Calculated properties

| crystal | symmetry | system | functional | result | measured |
|---|---|---|---|---|---|
| Y2GaInN4 | Cmmm | on the lattice of Y2ScInN4 | TPSS | DOS near E_F (about ±0.2 eV) 0.026 states/eV per atom | - |
| ZnCN2 | R-3m | - | revM11 | calculated bandgap energy 8.57 eV | ZnCN2 (I-42d): band gap 4.32 eV (indirect gap) |